{"compound": "C", "space_group": "Fd-3m", "system": "at 8 GPa", "expt.": "C (diamond, Fd-3m) at ambient pressure: highest zone-centre phonon = 1332 cm⁻¹ (single crystal, T2g, Raman)", "method": "GGA-PBE", "remark": "without LO-TO splitting", "highest optical phonon frequency at Γ [cm-1]": 1317}
{"compound": "ordered Ta0.5Nb0.5C", "space_group": "P-3m1", "method": "MACE-MPA-0 (machine-learned potential)", "bulk elastic modulus [GPa]": 326}
{"compound": "cubic BAs", "system": "external pressure of 9 GPa", "expt.": "BAs (cubic, F-43m) at ambient pressure: band gap = 1.81 eV", "method": "GFN1-xTB (tight binding)", "theoretical VBM–CBM gap [eV]": 1.13}
{"compound": "tetragonal PtS", "system": "(001) biaxial strain, ε = -1%", "expt.": "unstrained PtS (P42/mmc): volume = 18.36 Å³/atom (diffraction)", "method": "AM05", "volume [Å3/atom]": 18.2}
{"compound": "TiAg3", "space_group": "P4/mmm", "method": "MACE-MPA-0 (machine-learned potential)", "E_form [eV per atom]": 0.03}
{"compound": "rock-salt HfC", "system": "external pressure of 4 GPa", "method": "PET-OMAD-S (machine-learned potential)", "remark": "without LO-TO splitting", "highest optical phonon frequency at Γ [cm-1]": 422}
{"compound": "ordered AlP0.25As0.75", "space_group": "R3m", "method": "PET-OMat-S (machine-learned potential)", "softest optical mode frequency at q = 0 (negative if unstable) [cm-1]": 59.82}
{"compound": "AlTi", "space_group": "P6_3/mmc", "method": "GGA-PBEsol", "Debye temperature Θ_D from the average sound velocity [K]": 449.9}
{"compound": "HfZrCSi", "space_group": "P4/mmm", "method": "PET-OMat-S (machine-learned potential)", "G_Hill [GPa]": 67.71, "Young's modulus (Voigt–Reuss–Hill average) [GPa]": 176.6, "C11 [GPa]": 232.3, "C12 [GPa]": 153.4, "C13 [GPa]": 65.81, "C33 [GPa]": 316.4}
{"compound": "MgBe2N2", "space_group": "P-3m1", "system": "uniaxial strain ∥ [0001]: +1%, transverse dimensions constant", "method": "TPSS", "E_strain [meV per atom]": 0.897, "σ (uniaxial, tension positive) [GPa]": 3.897}
{"compound": "LaRhSi3", "space_group": "I4mm", "method": "GGA-PBEsol", "E_form [eV per atom]": -0.91}
{"compound": "GaAlO3", "space_group": "R3m", "system": "+0.5% biaxial strain in the (0001) plane", "expt.": "GaAlO3 (alloy, R-3c): band gap = 6.45 eV (film, XPS energy-loss onset)", "method": "GW (G₀W₀@PBE)", "theoretical lowest direct bandgap [eV]": 3.851}